First-principles data

- hexagonal La2GaAl2Ge [P-6m2], +1% biaxial strain parallel to (0001): PBEsol wavenumber of the lowest-lying optical phonon at the Brillouin zone centre (negative if imaginary) 50.89 1/cm
- trigonal InAl3N2As2 [P3m1], at 5 GPa: HSE06 wavenumber of the lowest-lying optical phonon at the Brillouin zone centre (negative if imaginary) 50.96 1/cm
- orthorhombic GaAlN2 [Pmc2_1]: DD-RSH-CAM theoretical bandgap energy 4.98 eV
- orthorhombic SnHgSeTe [Pmc2_1]: optB88-vdW volume 30.4 Å3/atom
- monoclinic hafnium(IV) nitride (Hf3N4) [C2/m]: DD-r²SCANH theoretical bandgap energy 1.93 eV; vs experiment: Hf3N4 (I-43d): band gap 2.05 eV (soft X-ray absorption and emission spectroscopy)
- cubic ZrCu2Ga [Fm-3m], -0.75% [111] uniaxial strain: r2SCAN theoretical bandgap energy 0.00 eV
- wurtzite GaAs [P63mc], +3% biaxial strain in the (11-20) plane, other dimensions held: Tersoff (force field) wavenumber of the lowest-lying optical phonon at the Brillouin zone centre (negative if imaginary) 91.97 1/cm
- cubic Ir3In [Pm-3m]: HSE06 νH 0.354, vL (polycrystal) 4.611 km s⁻¹, speed of sound (shear waves, polycrystal) 2.189 km s⁻¹, Debye temperature from elastic constants 295.5 K
- monoclinic Sc2SiGeO7 [Cm]: MN12-SX theoretical minimum vertical band gap 6.685 eV
- orthorhombic Ti3Te [Cmcm]: r2SCAN wavenumber of the lowest-lying optical phonon at the Brillouin zone centre (negative if imaginary) 56.80 1/cm
- orthorhombic HfTiPd2W2 [Imm2]: r2SCAN theoretical bandgap energy 0.00 eV
- hexagonal titanium diselenide (TiSe2) [P6_3mc], -1.6% biaxial strain parallel to (0001): HSE06+D3(BJ) (remark: without LO-TO splitting) highest-frequency Γ mode without LO–TO splitting 364 1/cm